First-principles data

We ran PBE on the (100) ZrTiSi2 surface (Pmn21) (3.7 Å thick) (remark: doubtful: it includes the strain energy of another functional's geometry) and found that its surface energy per unit area is 1.88 J m-2.

When a neutral cobalt vacancy (next to 11 Al and 1 Co) in Co3Al8 (C2/m) (33-atom simulation cell) is calculated with r2SCAN, the DOS within ~0.4 eV of EF is 0.388 states/eV per atom.

Experiment gives Ni3Ga4 (Ia-3d) a volume of 13.27 Å³/atom (diffraction). We ran PET-OMat-S (machine-learned potential) on Ni3Ga4 (C2/m) and found that its average volume per atom is 14.6 Å³ per atom.

When Ge2SSe (P21/m) is calculated with LDA, the lowest optical-branch frequency at the BZ center (negative for an imaginary mode) is 46.19 cm-1.

When GeSi3O8 (C2) is calculated with HSE06@PBE, the calculated widest gap in the density of states around EF is 6.727 eV and the calculated ε(lowest unoccupied) − ε(highest occupied) is 6.727 eV.

When the (100) LaSH surface (P4/nmm) (8.1 Å thick) is calculated with HSE06@PBE, the IP is 4.56 eV.

When Hf3Zr2TiC3N3 (P31m) is calculated with PBEsol, the calculated E_gap is 0.00 eV.

We ran r2SCAN on SnGe3 (R3m) and found that its DOS within ~0.2 eV of EF is 0.038 states/eV per atom.

When a two-dimensional crystal of 1T-stannic selenide (P-3m1) (4L) is calculated with PBE+D3 (remark: doubtful: the cell may not be fully relaxed), the cleavage energy is 0.34 J m-2.

We ran r2SCAN on the (11-20) surface of PbSnSSe (R3m) (8.4 Å film) (remark: doubtful: it includes the strain energy of another functional's geometry) and found that its surface energy per unit area is 0.20 J m-2.

When the (110) Sc3InN4 surface (P4/mmm) (9.1 Å thick) is calculated with r2SCAN+D3(BJ)-ATM, the surface energy per unit area is 1.41 J m-2.

When the (010) surface of CSi2N4 (P21/m) (4.1 Å film) is calculated with r2SCAN, the IP is 5.72 eV.